First-principles data

Formula & Space group & Case & experiment & Theory & Remark & Result \\
\hline
Co$_{2}$Si$_{2}$Ta & I4/mmm, tetragonal & - & - & r2SCAN meta-GGA & - & volume 12.4 Å³/atom \\
Ag$_{2}$GeLaSi & I4mm, tetragonal & (001) plane strained biaxially by +2.4%, remaining dimensions unchanged & - & r2SCAN meta-GGA & - & density of states within about 0.2 eV of the Fermi level 0.268 states/eV per atom; energy relative to the unstrained cell 14.40 meV/atom; mean in-plane stress, positive in tension 4.375 GPa \\
K4Na4SOSe2 & I4mm & - & - & DFT (PBEsol) & - & energy of formation -1.06 eV/atom \\
AgRhPdZn & F-43m & - & - & PET-MAD-S 1.6 (machine-learned potential) & - & volume 14.8 Å³/atom \\
A15 tantalum & - & - & Ta (P-421m): volume = 18.41 Å³/atom (diffraction) & DFT-LDA & - & volume 17.7 Å³/atom \\
ordered Si$_{0.5}$Ge$_{0.5}$ & R3, rhombohedral & under an applied pressure of 2.5 GPa & - & GFN1-xTB (tight binding) & - & density of states within about 0.2 eV of the Fermi level 0.115 states/eV per atom \\
S$_{2}$Se$_{4}$SnTi$_{2}$ & P3m1, trigonal & - & - & r2SCAN+D3(BJ)-ATM & - & volume 22.7 Å³/atom \\
BaBr$_{2}$CdO$_{2}$Pb & Cm, monoclinic & - & - & HSEsol & - & volume 23.8 Å³/atom \\
half-Heusler AuMgSn & F-43m, cubic & - & - & SevenNet-l3i5 (machine-learned potential) & - & energy of formation -0.45 eV/atom \\
CuInS$_{3}$Sn & P2$_{1}$/m, monoclinic & - & - & SevenNet-l3i5 (machine-learned potential) & - & bulk modulus 34 GPa \\
AgCuLa$_{2}$ & R3m, rhombohedral & - & - & DFT (PBEsol) & - & volume 28.0 Å³/atom \\
α-Bi$_{2}$O$_{5}$Se & - & (001) plane strained biaxially by +4.5%, remaining dimensions unchanged & - & rVV10 & - & calculated smallest direct gap 2.837 eV \\
At$_{2}$H$_{4}$Li$_{5}$Na & C222, orthorhombic & - & - & PET-MAD-S 1.6 (machine-learned potential) & - & volume 16.1 Å³/atom \\
PdNi2Al & P4/mmm & at 2.5 GPa & - & r2SCAN meta-GGA & - & volume 12.1 Å³/atom \\
GaAl6P4As3 & R3m & +1% biaxial strain in the (11-20) plane & - & DFT (PBEsol) & - & lowest optical phonon at the zone centre (negative if imaginary) 43.92 cm⁻¹; mean electronic relative permittivity 9.217; long-wavelength refractive index (mean over directions) 3.036 \\
half-Heusler TiCoAs & F-43m & at 16 GPa & - & DFT (PBEsol) & without LO-TO splitting & top optical phonon 334 cm-1 \\
InPdPtSc & F-43m, cubic & - & - & DFT (PBEsol) & - & volume 17.1 Å³/atom \\
Ba$_{5}$In & P4/mmm, tetragonal & - & - & rev-vdW-DF2 & - & calculated band gap 0.00 eV \\
SrBiSbSnO6 & R3 & - & - & DFT (PBEsol) & doubtful & hole mass (harmonic mean over directions) 3.320 m_e \\
FeMo$_{2}$ & P-3m1, trigonal & under an applied pressure of 2.5 GPa & - & r2SCAN meta-GGA & - & calculated band gap 0.00 eV \\
B2 NiMn & Pm-3m & +3% uniaxial strain along [111] & - & MEAM (force field) & without LO-TO splitting & top optical phonon 316 cm-1 \\
Zn$_{2}$Zr & P6$_{3}$/mmc, hexagonal & - & Zn2Zr (phase not stated): band gap = 0 eV (a metal, no gap) & LDA (VWN) & - & calculated band gap 0.00 eV \\
Ir$_{3}$RuSr$_{8}$ & Pm-3m, cubic & - & - & HSE06 hybrid DFT & - & transverse speed of sound in a polycrystal 1.552 km/s; elastic Debye temperature 163.8 K \\
NbRhZn & I4mm & - & - & AM05 & doubtful: it includes the strain energy of another functional's geometry & energy of formation -0.30 eV/atom \\